K2NiF4-type Ca2SiO4 in No. 139 / r2SCAN+D3(BJ) / atomic volume 10 Å^3/atom [measured: Ca2SiO4 (P21/c): volume 12.32 Å³/atom (diffraction)]
TiV2Mo in F-43m, (110) surface, 8.6 Å film / HSEsol+SOC (remark: doubtful: it includes the strain energy of another functional's geometry) / surface energy per unit area 2.5 J/m^2
AlAg2BO4 in No. 82, (100)-oriented surface, 4.8 Å thin film / optPBE-vdW / electron affinity χ 3.7 eV
LaCu2 in I41/amd, (110) surface, 12.7 Å film / HSE06 (remark: doubtful: it includes the strain energy of another functional's geometry) / surface energy per unit area 0.9 J/m^2
Heusler GaCo2Fe, Rh atom occupying a Fe lattice site (Rh_Fe), 1 out of 8 / WC / mean density of states in a window of roughly ±0.4 eV centred on E_F 0.567 states/eV per atom / spin polarization around the Fermi energy -16.26 % / total spin moment m_s of the cell 37.22 Bohr magnetons / largest local magnetic moment (spin contribution) 2.631 Bohr magnetons
Rb4SSe in No. 123, Cl atom occupying a S lattice site (Cl_S), 12.5% Cl doping / HSE06 (remark: doubtful) / total spin moment m_s of the cell 1 Bohr magnetons
awaruite (FeNi3), Pd atom occupying a Fe lattice site (Pd_Fe), 1 out of 8 / PBEsol+SOC / mean density of states in a window of roughly ±0.4 eV centred on E_F 0.970 states/eV per atom / total spin moment m_s of the cell 33.96 Bohr magnetons / largest local magnetic moment (spin contribution) 2.871 Bohr magnetons / maximum absolute m_orb over all atomic sites 0.056 Bohr magnetons
VZr2S4Te2 in No. 8 / rVV10 / mean density of states in a window of roughly ±0.2 eV centred on E_F 0.472 states/eV per atom / spin polarization around the Fermi energy 78.38 % / Voigt–Reuss–Hill shear modulus 15.63 GPa / aggregate Young's modulus Y (VRH) 39.12 GPa / largest local magnetic moment (spin contribution) 1.209 Bohr magnetons / ν (Hill average) 0.252
TaZrN3 in No. 62, Ru atom occupying a Ta lattice site (Ru_Ta), 1 out of 8 / PBEsol (remark: doubtful: the moment doesn't fit the electron count, so bands are partly filled on this k-mesh) / total spin moment m_s of the cell 0.590 Bohr magnetons / largest local magnetic moment (spin contribution) 0.226 Bohr magnetons
CoPtNi2Al4 in P4mm, (110) surface, 4.1 Å film / r2SCAN / surface energy per unit area 1.7 J/m^2
BiTl2ScS4 in No. 10, neutral vacant Tl site (Va_Tl) (site 1 of 2), 32 atoms per supercell / HSE06 / calculated largest E_g near the Fermi energy 1.258 eV / calculated electronic gap between occupied and empty levels 0.000 eV
Ni3V, (10-10) surface slab, thickness ~8 Å, Cu replacing the outermost Ni atoms / HSE06 / work function φ 4.8 eV
Mo3Zr2Ge4 in No. 14 / PBEsol / formation energy -0.5 eV/atom
ZnW4Ta5 in No. 123, (101)-oriented surface, 9.5 Å thin film / PBEsol / surface energy per unit area 3.5 J/m^2
CrInO3 in No. 148, (10-11)-oriented surface, 8.6 Å thin film / r2SCAN+rVV10 / calculated bandgap energy 0.8 eV
Al3TiHf2 in No. 194, (10-10)-oriented surface, 13.9 Å thin film / r2SCAN / average nearest-neighbor distance 2.751 Å / slab thickness d between the centres of the outermost atoms 12.85 Å / shortest interatomic contact 2.559 Å
PdAu2Cu2Zn2 in C2/m, Hg substituting for Zn, 1 in 8 / HSE12s / mean density of states in a window of roughly ±0.4 eV centred on E_F 0.242 states/eV per atom
Ir3Ge in No. 140, (101)-oriented surface, 4.4 Å thin film / r2SCAN / work function φ 5.0 eV
MnPt3Ni8 in P2/m, neutral Pt vacancy (next to 12 Ni), 24-atom cell / r2SCAN / mean density of states in a window of roughly ±0.4 eV centred on E_F 0.935 states/eV per atom / spin polarization around the Fermi energy -61.07 % / total spin moment m_s of the cell 21.54 Bohr magnetons / largest local magnetic moment (spin contribution) 3.824 Bohr magnetons
Zr2TiSnTe8 in P2/m, I substituting for Te (next to 1 Sn, 1 Ti and 1 Zr), 1 in 16 / HSE06+D3(BJ) / substitution energy -0.9 eV
Al5CuCo4 in No. 123, (110)-oriented surface, 8.0 Å thin film / r2SCAN / surface energy per unit area 2.2 J/m^2
Ta2N in No. 162, Se atom occupying a N lattice site (Se_N) (site 2 of 2), 1 out of 9 / r2SCAN / a-axis length 5.376 Å / unit cell dimension c 5.005 Å / average nearest-neighbor distance at the 6-coordinate dopant site 2.448 Å / relative change in volume per atom 4.806 %
Au2Tm in No. 139, (001)-oriented surface, 9.0 Å thin film / TASK / work function φ 3.9 eV
AlPd8Fe2 in No. 12, (100)-oriented surface, 6.6 Å thin film / r2SCAN / average nearest-neighbor distance 2.527 Å / slab thickness d between the centres of the outermost atoms 5.153 Å / shortest interatomic contact 2.469 Å
CoS2O6F2 in No. 147, 2D slab, number of layers: 1 / HISS / calculated bandgap energy 6.5 eV
Ni2CuSb in Fm-3m, (110) surface, 8.3 Å film / HSE06 / calculated bandgap energy 0.0 eV
Nb2AlC MAX phase in P63/mmc / TM / mean density of states in a window of roughly ±0.4 eV centred on E_F 0.357 states/eV per atom
SrBaGe3 in No. 63, (100)-oriented surface, 9.7 Å thin film / HSE06 / calculated bandgap energy 0.0 eV
InY4Se3 in No. 139, neutral vacant In site (Va_In), 32 atoms per supercell / PBEsol / mean density of states in a window of roughly ±0.4 eV centred on E_F 0.400 states/eV per atom
Ni3PtFe3 in No. 107, (100)-oriented surface, 6.4 Å thin film / HSE06 / calculated bandgap energy 0.0 eV
AgPd8Fe2 in No. 12, (100)-oriented surface, 13.2 Å thin film / PBEsol / work function φ 4.6 eV
AlGaPtIrZr2 in No. 38 / SOGGA / mean density of states in a window of roughly ±0.4 eV centred on E_F 0.705 states/eV per atom